Simulation summary

trigonal Cs3Bi2Br9 (cesium bismuth bromide) [#164], +4.5% uniaxial deformation along [1-100], cell otherwise fixed | PBEsol (remark: without LO-TO splitting) | top optical phonon 185 cm-1; vs experiment: unstrained Cs3Bi2Br9 (vacancy-ordered layered perovskite, P-3m1): highest zone-centre phonon 190 cm⁻¹ (300 K, Raman spectroscopy)
diamond (C) | SCC-DFTB (tight binding) (remark: without LO-TO splitting) | top optical phonon 1402 cm-1; vs experiment: highest zone-centre phonon 1332 cm⁻¹ (diamond, single crystal, Raman)